| compound | space group | case | method | remark | result | expt. |
|---|---|---|---|---|---|---|
| hcp Cu | P63/mmc | +2% uniaxial strain along [11-20] | MACE-MPA-0 (machine-learned potential) | - | lowest zone-centre optic mode frequency (negative when imaginary) 100.2 cm⁻¹ | - |
| Ga2AlN3 | P3m1 | P3m1 order with 17% unlike pairs | PW91 | - | computed bandgap energy 2.69 eV | Ga2AlN3 (alloy, P63mc): band gap 4.09 eV (film, photoluminescence peak) |
| NiZnSn2 | P-3m1 | - | PET-OMat-S (machine-learned potential) | - | formation energy per atom -0.16 eV atom⁻¹ | - |
| Mo4SSe6Te | Pm | +1.5% uniaxial strain parallel to [010] | HSE06@PBE | - | computed bandgap energy 1.02 eV | - |
| rhombohedral graphite (carbon) | - | -2% isotropic strain within the (0001) plane | LDA | - | lowest zone-centre optic mode frequency (negative when imaginary) 870.8 cm⁻¹ | - |
| Hf2Rh | I4/mcm | - | PET-MAD-S 1.6 (machine-learned potential) | - | second-order elastic constant C44 16.62 GPa; isotropic Poisson ratio (VRH) 0.399; aggregate compressional wave velocity V_P 3.564 km s⁻¹; shear sound speed (polycrystalline) 1.460 km s⁻¹; Debye temperature Θ_D from the average sound velocity 183.7 K | Hf2Rh (Ti2Ni type, Fd-3m): Debye temperature 176 K (calorimetric, as-cast, low-temperature specific heat) |
| HfTi3N4 | R-3m | - | GFN1-xTB (tight binding) | - | mean atomic volume 9.4 A^3/atom | - |
| NiPdSi2 | P21 | +3% isotropic strain within the (100) plane | r²SCAN | - | distance from Pd to its farthest first-shell neighbor 3.359 Å; ε_zz (z normal to the (100) plane) -3.651 % | - |
| HfGeO4 | P-4m2 | at 4 GPa | LDA | - | CBM effective mass 0.24 m_e | - |
| Li2MgNb2O7 | I4/mmm | - | r2SCAN+rVV10 | doubtful | hole effective mass (harmonic mean over directions) 2.005 m_e | - |
| In4P3As | Amm2 | - | r²SCAN | - | computed minimum direct band gap 0.736 eV | - |
| MgGa3 | Pm-3m | - | rev-vdW-DF2 | - | density of states N(E) averaged over approximately E_F ± 0.2 eV 0.357 states/eV per atom; average Fermi velocity 12.11 10⁵ m/s; Voigt–Reuss–Hill shear modulus 11.61 GPa; modulus of elasticity (Hill average) 32.28 GPa; second-order elastic constant C11 64.21 GPa; second-order elastic constant C12 41.39 GPa | - |
| Ru3Al | Immm | - | PBE | - | density of states N(E) averaged over approximately E_F ± 0.2 eV 0.911 states/eV per atom; average Fermi velocity 3.223 10⁵ m/s | - |
| Ta5NbN3 | Cm | - | PBE | - | formation energy per atom -0.92 eV atom⁻¹ | - |
| TaV2C2Si | P3m1 | - | PET-OMat-S (machine-learned potential) | - | lowest zone-centre optic mode frequency (negative when imaginary) 66.89 cm⁻¹ | - |
| GaSBr | Pmmn | - | vdW-DF-cx | - | mean atomic volume 22.4 A^3/atom | - |
| terbium monoarsenide | Fm-3m | - | PW91 | - | net spin moment 3.45 Bohr magnetons per atom | - |
| Cs5RbBr6 | P2/m | - | PET-MAD-S 1.6 (machine-learned potential) | - | mean atomic volume 39.6 A^3/atom | - |
| B8 magnesium telluride | - | - | PBE+D3(BJ) | - | computed minimum direct band gap 2.105 eV | MgTe (F-43m): band gap 3.5 eV (quoted in the Experimental column of Table 1) |
| aurous chloride | I41/amd | - | PBEsol | - | lowest zone-centre optic mode frequency (negative when imaginary) 32.19 cm⁻¹ | - |
| ZrWO5 | Pmm2 | at 5 GPa | PBE | - | mean atomic volume 13.1 A^3/atom | - |
| β-NaFeO2-type magnesium silicon nitride | - | -0.5% isotropic strain within the (010) plane | PET-OMAD-S (machine-learned potential) | - | E(ε) − E(0) 0.436 meV atom⁻¹; ⟨σ_∥⟩ (tension positive) -1.299 GPa | - |
| Nb7Co6 μ phase | - | -0.5% uniaxial strain parallel to [0001] | PBEsol | - | ⟨ε_⊥⟩ 0.155 % | - |
| GST-124 | R-3m | -1.2% isotropic strain within the (0001) plane | PBEsol | - | ε_zz (z normal to the (0001) plane) 1.406 % | - |
| WMo2ReS8 | P-6m2 | - | vdW-DF-C09 | - | mean atomic volume 17.2 A^3/atom | - |
| AgNi2SbO4 | P4/nmm | - | PBE+U | - | cell length a 7.169 Å; cell parameter along the c axis 4.891 Å | - |
| Ti3WAl8 | Amm2 | - | PBEsol | - | density of states N(E) averaged over approximately E_F ± 0.4 eV 0.527 states/eV per atom | - |
| PtS | P42/mmc | - | PET-OMAD-S (machine-learned potential) | - | mean atomic volume 18.3 A^3/atom | volume 18.36 Å³/atom (diffraction) |
| SrLi2Si2 | I4/mmm | - | PBE | - | density of states N(E) averaged over approximately E_F ± 0.2 eV 0.392 states/eV per atom; Voigt–Reuss–Hill shear modulus 30.98 GPa; modulus of elasticity (Hill average) 72.58 GPa; second-order elastic constant C11 76.37 GPa; second-order elastic constant C12 26.77 GPa; second-order elastic constant C13 19.45 GPa | - |
| PtCu | P4/mmm | under an applied pressure of 9 GPa | PBEsol | - | density of states N(E) averaged over approximately E_F ± 0.2 eV 0.878 states/eV per atom; average Fermi velocity 4.055 10⁵ m/s | - |
| LuTaO4 | P-4m2 | - | PBE0@PBE | - | computed bandgap energy 5.23 eV | - |
| Sn4SiGe5 | Imm2 | - | MACE-MPA-0 (machine-learned potential) | - | lowest zone-centre optic mode frequency (negative when imaginary) 33.45 cm⁻¹ | - |